When the ordered Ga0.5Al0.5N (100) surface [Pmn2_1] (thickness t = 7.9 Å) is calculated with PET-OMAD-S (machine-learned potential), the surface energy is 2.09 J/m2.

We ran WC on a neutral Li interstitial in GaAlSb2 [Pm] (24-atom cell) and found that its calculated widest gap near the Fermi level is 0.477 eV and its calculated gap between filled and empty levels is 0.000 eV.

When zinc-blende aluminum arsenide is calculated with mBJ, the calculated widest gap near the Fermi level is 2.185 eV and the calculated gap between filled and empty levels is 2.185 eV. Measurements on AlAs (F-43m) find a band gap of 2.15 eV (zinc blende, 300 K, indirect).

We ran PBE+D3(BJ) on substitutional Sn on the Bi site (Sn_Bi) in tetragonal bismuth oxyiodide [P4/nmm] (on 1 of 8 sublattice sites) and found that its substitution energy is 0.60 eV.

When the SnGe2SeTe2 (11-20) surface [P3m1] (thickness t = 8.4 Å) is calculated with GLLB-SC, the calculated band gap is 0.99 eV.

We ran DFT (PBEsol) on Ni3Ti-type Pd3Hf and found that its density of states within about 0.4 eV of the Fermi level is 0.149 states/eV per atom.

When a neutral Al vacancy in wurtzite AlN [P63mc] (under +2.4% of biaxial strain in the (0001) plane, 48-atom cell) is calculated with DFT (PBEsol), the mean outward shift of the defect site's first shell of neighbours is 0.231 Å and the largest shift of a host atom is 0.255 Å.

When the ordered AlAs0.5Sb0.5 (100) surface [P-4m2] (thickness t = 19.1 Å) is calculated with DFT-LDA (remark: doubtful: it includes the strain energy of another functional's geometry), the surface energy is 0.75 J/m2.

When substitutional Hf on the Nb site (Hf_Nb) in ordered Ta0.5Nb0.5C [P-3m1] (on 1 of 8 sublattice sites) is calculated with DFT (PBE), the density of states within about 0.4 eV of the Fermi level is 0.384 states/eV per atom.

When Sb2SeTe2 [R3m] is calculated with HSE06@PBE, the calculated band gap is 0.23 eV. Experiment gives Sb2SeTe2 (R-3m) a band gap of 0.34 eV (296 K, optical transmission).

When a sheet of SnGeBi4Te8 [C2/m] (2 layers) is calculated with rVV10, the calculated band gap is 0.55 eV.

We ran HSE06@PBE on a sheet of SnPtS2Se2 [Pm] (2 layers) and found that its calculated band gap is 1.52 eV.

We ran DFT-LDA on the ordered Mg0.5Zn0.5O (010) surface [Cm] (thickness t = 8.3 Å) (remark: doubtful: it includes the strain energy of another functional's geometry) and found that its surface energy is 1.39 J/m2.

When P substituting for S in Pt2SSe2Te [Cm] (1 in 6) is calculated with DFT (PBEsol), the lattice constant a is 11.74 Å, the lattice constant b is 3.786 Å, the lattice constant c is 6.553 Å, the mean distance from the doped site to its 3 nearest neighbours is 2.420 Å and the change in volume per atom is -0.725 %.

When PZT 50/50 (Pb2ZrTiO6) [P4/mmm] is calculated with PBEsol+U, the electron effective mass is 0.27 m_e.

When the α-lead fluoride (010) surface [Pnma] (thickness t = 7.7 Å) is calculated with PBE0@PBE, the ionization potential is 8.03 eV.

We ran DFT (PBEsol) on substitutional Cd on the In site (Cd_In) in potassium indium telluride KInTe2 [I4/mcm] (on 1 of 8 sublattice sites) and found that its lattice constant a is 8.496 Å, its lattice constant c is 7.344 Å, its mean distance from the doped site to its 4 nearest neighbours is 2.855 Å and its change in volume per atom is -0.641 %.

When a neutral B vacancy (V_B) (site 2 of 2) in GaInB2N4 [I-4] (32-atom cell, μ_i = μ_i(pure element)) is calculated with DFT (PBEsol) (remark: doubtful), the formation energy is 7.88 eV.

We ran DFT-LDA on HgTi3 [Pm-3m] and found that its density of states within about 0.4 eV of the Fermi level is 1.316 states/eV per atom.

We ran PET-MAD-S 1.6+D3(BJ) (machine-learned potential) on the sodium palladium arsenide Na2PdAs2 [Cmcm] and found that its volume is 21.5 Å³/atom.

We ran WC on Hg2SSe [P3m1] and found that its calculated widest gap near the Fermi level is 0.237 eV and its calculated gap between filled and empty levels is 0.000 eV.

When substitutional Ca on the Sc site (Ca_Sc) in yttrium scandium indium nitride Y2ScInN4 [R-3m] (on 1 of 4 sublattice sites) is calculated with DFT (PBE), the calculated widest gap near the Fermi level is 0.963 eV and the calculated gap between filled and empty levels is 0.000 eV.

We ran DFT (PBEsol) on a neutral Pb vacancy (V_Pb) (6-fold site) in shandite-type Pb2Rh3Se2 (28-atom host supercell) and found that its mean outward shift of the defect site's first shell of neighbours is 0.219 Å and its largest shift of a host atom is 0.240 Å.

We ran DFT-LDA on a neutral Ge vacancy (V_Ge) in Si2CGe [R3m] (28-atom host supercell) and found that its density of states within about 0.4 eV of the Fermi level is 0.146 states/eV per atom.

We ran DFT (PBE) on the GaCuAsBr (11-20) surface [R3m] (thickness t = 4.1 Å) and found that its ionization potential is 5.27 eV.

We ran revPBE on the α-PbO2-type germanium dioxide (100) surface (thickness t = 8.8 Å) and found that its electron affinity is 6.53 eV.

We ran DFT (PBE) on the tin platinum selenide SnPt2Se6 [P-3m1] and found that its density of states within about 0.4 eV of the Fermi level is 0.140 states/eV per atom.

We ran DFT (PBEsol) on alpha-tin and found that its volume is 35.1 Å³/atom. When it is measured, the volume is 34.19 Å³/atom (diffraction).

We ran DFT (PBEsol) on intermetallic W3Ag [Cmmm] and found that its lattice constant a is 3.183 Å, its lattice constant b is 4.384 Å, its lattice constant c is 9.107 Å, its density is 17.23 g/cm³, its mean distance to the nearest neighbour is 2.709 Å and its shortest distance between two atoms is 2.709 Å.

We ran DFT (PBE) on the Al4As3F3 (010) surface [Cm] (thickness t = 4.0 Å) and found that its electron affinity is 3.55 eV.

When GaAl2P3O12 [C2] is calculated with SevenNet-0 (machine-learned potential), the volume is 13.7 Å³/atom.

We ran SevenNet-l3i5 (machine-learned potential) on WGeSi [I4mm] and found that its formation energy is -0.15 eV/atom.